Calculated properties

rhombohedral Ga₇Te₁₀ (R32) / GGA-PBE / average volume per atom 33.4 Å³/atom [experiment: volume = 31.10 Å³/atom (diffraction)]
ilmenite-type magnesium metastannate, under biaxial strain of -0.5% in the (0001) plane / GGA-PBEsol / CBM effective mass 0.29 m_e
RbLiTaNbO6 (R3m) / GGA-PBEsol / average volume per atom 12.8 Å³/atom
2H-aluminum monophosphide / GW (G0W0@LDA) / calculated E_gap 2.77 eV [experiment: AlP (phase not stated): band gap = 2.45 eV (approximate)]